* ErZnSn (P63/mmc, #194): GGA-PBEsol mean atomic volume 21.8 Å³/atom
* Sc2InS (P63/mmc, #194): DFT-LDA mean atomic volume 19.7 Å³/atom
* cubic perovskite potassium niobium oxide, P = 16 GPa: AFQMC mean atomic volume 11.8 Å³/atom; vs lab value: KNbO3 (P4mm) at ambient pressure: volume = 12.98 Å³/atom (diffraction)
* Hf2W2C3 (C2/m, #12): MACE-MPA-0 (machine-learned potential) mean atomic volume 12.9 Å³/atom
* C5H10CdN4O4S2 (P212121, #19), P = 6 GPa: r2SCAN+D4 mean atomic volume 9.1 Å³/atom
* Na2Ba2UO2S4 (P-1, #2), +4.5% biaxial strain parallel to (001): r²SCAN mean atomic volume 24.6 Å³/atom; vs lab value: unstrained Na2Ba2UO2S4 (P-1): volume = 22.92 Å³/atom (100 K, diffraction)
* t-lanthanum vanadate, +1.5% biaxial strain parallel to (001): CHGNet 0.3.0 (machine-learned potential) mean atomic volume 15.9 Å³/atom; vs lab value: unstrained LaVO4 (P21/c): volume = 13.91 Å³/atom (diffraction)
* Hf2NbS3Te3 (P3m1, #156), -2% biaxial strain parallel to (0001): r2SCAN+D3(BJ) mean atomic volume 24.2 Å³/atom